First-principles data

formula & space group & case & functional & remark & result & observed \\
\hline
gold(I) sulfate & Ccce & - & r²SCAN+D4 & - & crystallographic density D_x 6.83 g/cm³ & - \\
Y2CS & R-3m & - & r²SCAN & - & crystallographic density D_x 4.83 g/cm³; energy relative to competing phases -44 meV/atom; cohesive energy 6.24 eV per atom & - \\
NaCuF4 & I4/mcm & - & HSE06 & - & calculated E_g^dir 4.02 eV & - \\
LiAlB4 & P6/mmm & - & r²SCAN & - & heat of formation -0.15 eV per atom & - \\
Ba2PbZrO6 & R-3 & - & r²SCAN & - & V/N 15.2 Å^3/atom & - \\
GeSbTe3 & R-3 & - & HSE06 & - & calculated E_g^dir 0.61 eV & - \\
indium antimonate & Cmmm & - & r²SCAN & - & heat of formation -1.70 eV per atom & - \\
WOI3 & Immm & - & r²SCAN+rVV10 & - & energy relative to competing phases 9 meV/atom & - \\
K2CuVSe4 & Fddd & - & r²SCAN & - & net magnetization 0.00 μB per atom & - \\
AgAu2Zn & Fm-3m & - & PBEsol & - & crystallographic density D_x 14.57 g/cm³; total DOS at the Fermi energy 0.27 per eV per atom & - \\
RbZn2AsTe & P4/mmm & - & HSE06 & - & calculated E_g^dir 1.63 eV; crystallographic density D_x 5.01 g/cm³; energy relative to competing phases 6 meV/atom & - \\
Co3IrN & Pm-3m & - & r²SCAN & - & crystallographic density D_x 11.90 g/cm³; energy relative to competing phases 156 meV/atom; cohesive energy 5.07 eV per atom; total DOS at the Fermi energy 0.96 per eV per atom & - \\
Cs2TlBiCl6 & Fm-3m & - & r²SCAN+rVV10 & - & heat of formation -1.71 eV per atom & - \\
Rh4Sn7 & I4mm & - & r²SCAN & - & rms electron velocity at the Fermi level 5.27 10⁵ m/s & - \\
Ge5Te2 & P-4m2 & - & r²SCAN+D4 & - & V/N 27.4 Å^3/atom & - \\
alpha-bismuth tantalate & - & - & r²SCAN & without LO-TO splitting & top zone-centre optical mode 902 cm-1 & - \\
Bi2ZnPdO6 & P21/c & - & PBEsol & - & calculated E_g^dir 0.69 eV; calculated band gap with SOC 0.63 eV & - \\
V2GeC & P63/mmc & - & PBEsol & - & resistivity anisotropy ρ_max/ρ_min 1.39; ρ_ph(300 K) along the most conductive axis 20.68 μΩ-cm; line resistivity at 8 nm linewidth and 300 K (square cross-section) 31.7 μΩ-cm & - \\
Tl2MgF4 & I4/mmm & - & DD-r²SCANH with spin-orbit coupling & - & offset of the lowest direct gap above the band gap computed with DD-r²SCANH 0.00 eV & - \\
LaSi2P6 & Cmc21 & - & r²SCAN+rVV10 & - & heat of formation -0.57 eV per atom & - \\
CsRb(N3)2 & P4/mcc & - & r²SCAN & - & highest zone-centre vibrational wavenumber excluding the longitudinal-optical (LO) shift 2102 cm-1; Raman scattering efficiency of the strongest peak in the 120–400 cm⁻¹ range 493.7 10⁻⁹ per cm and steradian; total Raman scattering efficiency in the 120–400 cm⁻¹ range (excluding LO modes) 937.0 10⁻⁹ per cm and steradian; area of the most intense Raman band in the 120–400 cm⁻¹ range as a percentage of the full-spectrum area 42 % & - \\
Ce2SbON & I-4m2 & temperature: 300 & Boltzmann equation in PET-OMat (on a structure that the potential relaxed and DFT didn't) & - & Λ_50 at 300 K (phonon BTE, MLIP) 15.5 nm & - \\
Li2AgSn2 & I41/amd & - & r²SCAN & - & heat of formation -0.33 eV per atom & - \\
Ba2ZnWO6 & Fm-3m & - & a calculation of effective masses (r²SCAN on HSE06's structure, without spin-orbit coupling) & - & lowest hole effective mass in any crystal direction 1.06 m_e; m_h* along the heaviest direction 1.06 m_e; splitting between the top two valence bands at the VBM 0.33 eV; minimum CB to CB+1 separation ΔE_min around the CBM 0.69 eV; smallest energy separation to the next band among states near the valence band maximum 0.00 eV & - \\
Nb2CCl2 & P-3m1 & - & r²SCAN+rVV10 & - & crystallographic density D_x 5.33 g/cm³; energy relative to competing phases -23 meV/atom; cohesive energy 6.00 eV per atom; total DOS at the Fermi energy 0.32 per eV per atom & - \\
SrYPt & Pnma & - & r²SCAN, from the optical spectrum & - & free-carrier plasma energy 2.27 eV & - \\
A15 niobium-germanium & - & - & r²SCAN & - & V/N 17.0 Å^3/atom & volume = 17.25 Å³/atom (diffraction) \\
AgIr2S4 & Fd-3m & wavelength: 555, thickness: 200 & PBEsol, from the optical spectrum & - & free-carrier plasma energy 2.14 eV & - \\
cesium selenocyanate & Pnma & - & r²SCAN+rVV10 & - & V/N 27.0 Å^3/atom & - \\
NbO2(ClO2) & P21 & - & r²SCAN, of the electrons alone, at long wavelengths & - & birefringence Δn 0.352; refraction index 2.150 & - \\
TiPdSb & F-43m & compare: mixture & LDA & - & LDA equilibrium volume 18.93 Å^3/atom; energy of formation ΔE_f (DFT-LDA) -0.522 eV per atom; highest LDA on-site magnetic moment 0.00 Bohr magnetons & - \\
NiSi4 & R3m & - & PBEsol & - & V/N 15.9 Å^3/atom & - \\